DFT results

Task: estimate the LAK result for HgMn6S7 [I-4m2].
Answer: largest atomic spin magnetic moment 4.491 μB

Q: What does r2SCAN+D3(BJ)-ATM give for monoclinic GaSiGe$_2$C$_3$N [Pm, #6]?
A: The hole eff. mass (directional harmonic avg.) is 0.549 m₀.

Q: What does r²SCAN give for Zn6Te5Se [C2/m]?
A: The ρ is 6.739 g cm⁻³, the average nearest-neighbor distance is 2.743 Å, the unit-cell parameter a is 6.935 Å, the length of lattice vector b is 12.04 Å, the lattice constant c is 6.946 Å and the lattice angle β of the conventional cell is 109.6 degrees.

Task: estimate the vdW-DF2 result for monoclinic PtCuO$_2$ [P2/m, #10] (lattice parameters set to PtAgO$_2$ values).
Answer: Hill shear modulus 28.08 GPa, E$_{Hill}$ 72.19 GPa, Poisson's ratio ν$_H$ in the Hill approximation 0.286, longitudinal wave speed c$_L$ in a polycrystal 3.424 km s⁻¹, aggregate shear-wave velocity V$_S$ 1.876 km s⁻¹ and θ$_D$^el 251.8 K

Task: estimate the EAM (force field) result for TaW7 [C2/m].
Answer: Hill shear modulus 144.8 GPa, E$_{Hill}$ 373.0 GPa, energy difference ΔE with respect to the Immm phase -6.47 meV per atom, Poisson's ratio ν$_H$ in the Hill approximation 0.288, longitudinal wave speed c$_L$ in a polycrystal 5.062 km s⁻¹ and aggregate shear-wave velocity V$_S$ 2.764 km s⁻¹

Q: What does rev-vdW-DF2 give for trigonal TaSn$_3$S$_7$Te [P3m1, #156]?
A: The volume per atom is 22.4 Å³/atom.

Task: estimate the r2SCAN-L result for inverse perovskite Sc$_3$InN (pressure: 6 GPa).
Answer: average DOS within approximately ±0.2 eV of the Fermi level 0.474 states/eV per atom

Task: estimate the rVV10 result for triclinic C$_{26}$H$_{10}$F$_2$N$_4$S$_2$ [P$\bar{1}$, #2] (pressure: 2 GPa) (remark: doubtful).
Answer: hole eff. mass (directional harmonic avg.) 1.436 m₀

Task: estimate the r2SCAN+rVV10 result for monoclinic GeClBr [C2/m, #12].
Answer: minimum first-shell distance around Ge 2.356 Å and distance from Ge to its farthest first-shell neighbor 3.400 Å

Q: What does PET-OMat-S (machine-learned potential) give for corundum-type vanadium sesquioxide [R$\bar{3}$c, #167] (pressure: 9 GPa)?
A: The volume per atom is 10.3 Å³/atom.
Measurements on V2O3 (R-3c) at ambient pressure find a volume of 9.88 Å³/atom (diffraction).

Q: What does N12 give for tetragonal Pb$_2$SnCd$_2$Se$_5$ [I4mm, #107]?
A: The average DOS within approximately ±0.2 eV of the Fermi level is 0.100 states/eV per atom.

Q: What does HISS give for hexagonal UPtSn [P$\bar{6}$2m, #189] (uniaxial strain ∥ [1$\bar{1}$00]: +1.5%)?
A: The average DOS within approximately ±0.2 eV of the Fermi level is 0.208 states/eV per atom, the spin polarization near the Fermi level is 38.87 % and the largest atomic spin magnetic moment is 2.715 μB.

Q: What does PET-OMat-S (machine-learned potential) give for tetragonal Ir$_5$Al [P4/mmm, #123] (remark: doubtful: the cell is unstable against strain in DFT)?
A: The stiffness matrix element C11 is 164.6 GPa, the stiffness matrix element C12 is 388.6 GPa, the stiffness matrix element C13 is 219.4 GPa, the stiffness matrix element C33 is 402.2 GPa and the stiffness matrix element C44 is 110.4 GPa.

Task: estimate the TPSS result for trigonal HfSn$_4$S$_7$Se$_3$ [P3m1, #156].
Answer: calculated minimum direct band gap 1.358 eV

Q: What does GGA-PBEsol give for kesterite-type CZTS (uniaxial strain ∥ [110]: -2.4%)?
A: The volume per atom is 19.3 Å³/atom.
Experiment gives unstrained Cu2ZnSnS4 (I-4) a volume of 20.02 Å³/atom (293 K, diffraction).

Q: What does rVV10 give for triclinic C$_{18}$H$_{12}$Br$_4$ [P$\bar{1}$, #2] (under biaxial strain of +2.4% in the (001) plane)?
A: The strain energy per atom is 0.814 meV per atom and the mean in-plane stress σ$_∥$ (positive = tensile) is 0.436 GPa.

Q: What does HSE give for Ru3Al4 [R-3m]?
A: The average DOS within approximately ±0.2 eV of the Fermi level is 0.307 states/eV per atom.

Task: estimate the HSE result for monoclinic Sc$_6$Zr$_3$SO$_2$ [C2/m, #12].
Answer: average DOS within approximately ±0.4 eV of the Fermi level 0.603 states/eV per atom

Task: estimate the HSE result for Zn4SiGe3O12 [Cm] (+3% biaxial strain in the (010) plane).
Answer: unit-cell parameter a 14.46 Å, length of lattice vector b 5.627 Å, lattice constant c 10.50 Å, ρ 3.951 g cm⁻³, average nearest-neighbor distance 1.752 Å and minimum first-shell distance around Zn 1.945 Å

Q: What does PET-OMAD-S (machine-learned potential) give for cubic GeSn$_5$N$_8$ [F$\bar{4}$3m, #216]?
A: The Vickers hardness H$_V$ from an empirical formula is 16.33 GPa, the longitudinal wave speed c$_L$ in a polycrystal is 6.665 km s⁻¹, the aggregate shear-wave velocity V$_S$ is 3.848 km s⁻¹ and the θ$_D$^el is 546.0 K.

Q: What does GGA-PBEsol give for tetragonal TaAu$_5$ [P4/mmm, #123] (uniaxial strain ∥ [100]: +0.75%)?
A: The average DOS within approximately ±0.2 eV of the Fermi level is 0.451 states/eV per atom, the strain energy per atom is 0.275 meV per atom and the tension-positive uniaxial stress is 0.799 GPa.

Task: estimate the GGA-PBEsol result for orthorhombic Fe$_5$Al$_3$ [Cmmm, #65] (uniaxial strain ∥ [001]: -0.75%).
Answer: volume per atom 11.1 Å³/atom

Task: estimate the r²SCAN result for orthorhombic silver thiophosphate (Ag$_3$PS$_4$) [Pmn2$_1$, #31] (uniaxial strain ∥ [010]: -3.6%).
Answer: strain energy per atom 1.931 meV per atom and tension-positive uniaxial stress -0.834 GPa

Task: estimate the GGA-PBEsol result for rhombohedral CdSn$_3$S$_3$Te [R3m, #160].
Answer: ρ 4.744 g cm⁻³, average nearest-neighbor distance 2.584 Å, unit-cell parameter a 7.783 Å, lattice constant c 13.86 Å and average nearest-neighbor distance at the 4-coordinate Sn site 2.890 Å